DFT results

In experiments on CdS (P63mc), the bulk modulus is 62 GPa. cubic CdS (F-43m, No. 216) was studied in r²SCAN, where its bulk modulus B0 equals 60 GPa.
Within AMSET without the carriers' screening of phonons (r²SCAN's bands fitted to HSE06's, with spin-orbit coupling), monoclinic In2Ag2Te3Se (C2, No. 5) is found to have an n-type Seebeck coefficient S (10¹⁹ cm⁻³, 600 K, AMSET) of -122 uV/K, an inverse electron lifetime due to polar phonons in the impurity-free crystal at 600 K of 34.7 per ps and an electron conductivity σn at 600 K (10¹⁹ electrons/cm³, AMSET) of 418 S/cm.